{"formula": "sudovikovite (PtSe2)", "case": "+0.5% strain applied along the [11-20] axis", "xc": "rVV10", "remark": "without LO-TO splitting", "maximum zone-center phonon frequency (no LO-TO splitting) [cm^-1]": 206}
{"formula": "antiperovskite La3InO", "case": "under 0.5 GPa pressure", "xc": "r²SCAN", "remark": "without LO-TO splitting", "maximum zone-center phonon frequency (no LO-TO splitting) [cm^-1]": 336}
{"formula": "tetragonal Mg2CuGaSe4", "sg": "I-42m", "xc": "r²SCAN", "remark": "without LO-TO splitting", "maximum zone-center phonon frequency (no LO-TO splitting) [cm^-1]": 306}
{"formula": "C15 NbCo2", "sg": "Fd-3m", "case": "+1% isotropic strain within the (001) plane", "xc": "MACE-MPA-0 (machine-learned potential)", "remark": "without LO-TO splitting", "maximum zone-center phonon frequency (no LO-TO splitting) [cm^-1]": 306}
{"formula": "2H-SnS2", "case": "-1.6% isotropic strain within the (10-10) plane", "xc": "CHGNet 0.3.0+D3(BJ) (machine-learned potential)", "remark": "without LO-TO splitting", "maximum zone-center phonon frequency (no LO-TO splitting) [cm^-1]": 278, "experimental value": "unstrained SnS2 (P-3m1): highest zone-centre phonon = 339 cm⁻¹ (single crystal, room-temperature far-infrared reflectivity)"}
{"formula": "tetragonal Hf4Al", "sg": "I4/m", "xc": "HSE06", "remark": "without LO-TO splitting", "maximum zone-center phonon frequency (no LO-TO splitting) [cm^-1]": 233}
{"formula": "cubic CdThF6", "sg": "Fm-3m", "case": "at the lattice parameters of CaThF6", "xc": "r2SCAN+D3(BJ)", "remark": "without LO-TO splitting", "maximum zone-center phonon frequency (no LO-TO splitting) [cm^-1]": 575}
{"formula": "cubic LiLuPdSn", "sg": "F-43m", "xc": "HSE06", "remark": "without LO-TO splitting", "maximum zone-center phonon frequency (no LO-TO splitting) [cm^-1]": 343}
{"formula": "monoclinic CsRb5Au2Br4", "sg": "C2/m", "case": "-1.5% isotropic strain within the (001) plane", "xc": "GGA-PBEsol", "remark": "without LO-TO splitting", "maximum zone-center phonon frequency (no LO-TO splitting) [cm^-1]": 91}
{"formula": "rhombohedral W2Nb5", "sg": "R-3m", "case": "at the lattice parameters of Ta2Nb5", "xc": "MACE-MPA-0 (machine-learned potential)", "remark": "without LO-TO splitting", "maximum zone-center phonon frequency (no LO-TO splitting) [cm^-1]": 229}
{"formula": "monoclinic Ge4Te4SSe3", "sg": "Cm", "xc": "rVV10", "remark": "without LO-TO splitting", "maximum zone-center phonon frequency (no LO-TO splitting) [cm^-1]": 285}
{"formula": "Zr2MoPt", "sg": "Fm-3m", "xc": "r²SCAN", "remark": "without LO-TO splitting", "maximum zone-center phonon frequency (no LO-TO splitting) [cm^-1]": 206}